Pt3Se (Cmcm), at 8 GPa by PBEsol → theoretical band gap 0.00 eV
GdMn₂Si₂ (I4/mmm), +0.8% biaxial strain in the (001) plane by PBEsol → net moment 2.07 μB/atom; vs measured: unstrained GdMn2Si2 (tetragonal ThCr2Si2-type, I4/mmm): saturation moment per atom = 0.9 μB (5 K, vibrating sample magnetometry)
C₂₀H₁₂F₂N₄O₄ (Cc) by rVV10 (remark: doubtful: the cells may differ in a second way, such as a distortion that only some of them made, so their differences needn't come from the stated change) → theoretical smallest direct gap 1.302 eV
rhombohedral graphite (C) (R3̄m), -1.2% uniaxial strain along [1-100] by rev-vdW-DF2 (remark: doubtful: the cells may differ in a second way, such as a distortion that only some of them made, so their differences needn't come from the stated change) → lattice constant a 2.445 Å, lattice constant c 9.979 Å, density 2.302 g/cm³, mean distance to the nearest neighbour 1.410 Å, shortest distance from C to its first shell of neighbours 1.410 Å, longest distance from C to its first shell of neighbours 1.420 Å; vs measured: unstrained C (graphite, P63/mmc): density = 2.27 g/cm³; unstrained C (rhombohedral graphite, R-3m): a = 2.461, c = 10.072 Å
Cs4MgCdPb2 (C2/m) by SOGGA (remark: doubtful: the gap is so narrow that the bands may be inverted) → mean electron mass 0.37 m_e
Pb₄Hg₂SeTe₅ (Cm) by MACE-MPA-0 (machine-learned potential) (remark: without LO-TO splitting) → top optical phonon 138 cm-1
Ti2Fe3Al (P4/mmm) by PET-OMat-S (machine-learned potential) → volume 12.5 Å³/atom
Ti2TaMoGe2 (Pmc21), on the lattice of Hf2TaMoGe2 by r²SCAN → density of states within about 0.4 eV of the Fermi level 0.402 states/eV per atom
C6H6N4O2 (P-1), at 2 GPa by HSE06+D3 → longest distance from N to its first shell of neighbours 1.332 Å, change in volume -8.314 %
Ir2AgZn5 (I4/mmm) by PBEsol → density 12.33 g/cm³, mean distance to the nearest neighbour 2.672 Å, lattice constant a 5.473 Å, lattice constant c 7.369 Å, mean distance from the Ag site to its 12 nearest neighbours 2.693 Å
C₅FeO₅ (C2/c) by r²SCAN+rVV10 → theoretical band gap 3.83 eV
Ta₃As₂ (P4/m), on the lattice of V3As2 by PBEsol → density of states within about 0.4 eV of the Fermi level 0.409 states/eV per atom